First-principles data

BEEF-vdW gives Sr₂Ca₂Zn₂BiAs₃ (Cm) a ΔHf of -0.91 eV per atom. PBEsol gives TaAs (I4₁md) (+3% shear strain between [001] and [110]) a lowest zone-center optical phonon frequency (negative if imaginary) of 125.5 cm^-1. revTPSS gives InP (P6̄m2) (remark: doubtful: it includes the strain energy of another functional's geometry) an E − EZB of 308.4 meV/atom. r2SCAN+rVV10+SOC predicts that CaBi2S4 (R-3m) has a calculated direct gap Eg,dir of 0.781 eV. vdW-DF-cx predicts that RbSrMgIn (F-43m) (on the lattice of BaSrMgIn) has a N(E) within ~0.2 eV of EF of 0.898 states/eV per atom and an avg. Fermi velocity vF of 4.047 10⁵ m/s. MS1 predicts that W2MnCr3 (Amm2) has a ΔHf of 0.17 eV per atom. r²SCAN predicts that Al₃GaSb₂Bi₂ (Fmm2) (-2% uniaxial strain along [010]) has a calculated VBM–CBM gap of 0.45 eV. SevenNet-l3i5 (machine-learned potential) gives YNiCuZn (R3m) a lowest zone-center optical phonon frequency (negative if imaginary) of 75.15 cm^-1. r²SCAN gives Ag₂HfZn₃ (P4/mmm) a ΔHf of -0.10 eV per atom. M11 gives half-Heusler NbFeSb (-2% biaxial strain in the (001) plane) a calculated VBM–CBM gap of 5.84 eV. Experiment gives unstrained NbFeSb (F-43m) a band gap of 0.41 eV (room-temperature FTIR reflectance). PBEsol gives YAuInGa4 (P4/mmm) a room-temperature resistivity of 23.4 μΩ·cm. WC predicts that FePt₂Zn (P4/mmm) (remark: doubtful: it includes the strain energy of another functional's geometry) has a ΔHf of -0.42 eV per atom. r²SCAN gives Zn2AlBiO6 (R3) a lattice parameter a of 5.187 Å, a c-axis lattice parameter of 13.94 Å, a ρ of 7.096 g/cc, a mean NN distance of 1.960 Å and a minimum distance from Zn to its nearest neighbors of 2.003 Å. HSE06+BSE gives Zn2ZrO4 (Fd-3m) a 589 nm refractive index with excitonic contributions included of 2.083. PBEsol gives Mg₂ScCu (I4/mmm) a compression modulus of 57 GPa. HSE06 predicts that Sn₂PtS₆ (C2/m) has a calculated direct gap Eg,dir of 2.114 eV. PBEsol predicts that La2O3 (R-3c) has a volume of 17.1 Å³ per atom. Experiment gives La2O3 (Ia-3) a volume of 18.62 Å³/atom (diffraction). HSE06 predicts that In₃GaAl₂As₆ (P3m1) has a calculated direct gap Eg,dir of 0.777 eV. optB88-vdW gives ordered Cs₀.₅K₀.₅H (R3m) a volume of 26.8 Å³ per atom. LDA gives PbP (R3m) a volume of 26.7 Å³ per atom. GLLB-SC predicts that Cs2MgH4 (I4/mmm) has a calculated VBM–CBM gap of 6.36 eV. LDA predicts that CsCaLaCl₆ (P312) (remark: doubtful: it relaxed to a cell whose proportions differ from the given one's by over 8%) has a C13 of 8.93 GPa, a C33 of 9.64 GPa, a C44 of 5.97 GPa, a polycrystalline Poisson's ratio ν (Hill average) of 0.337, an isotropic aggregate VP of 2.586 km/s and a transverse sound velocity vt of the polycrystalline aggregate of 1.281 km/s. r²SCAN gives MgCN₂ (R3̄m) (+2.25% biaxial strain in the (0001) plane) a calculated VBM–CBM gap of 4.42 eV. PET-MAD-S 1.6+D3(BJ) (machine-learned potential) predicts that SrBi₂O₄ (C2/m) has a lowest zone-center optical phonon frequency (negative if imaginary) of 36.83 cm^-1.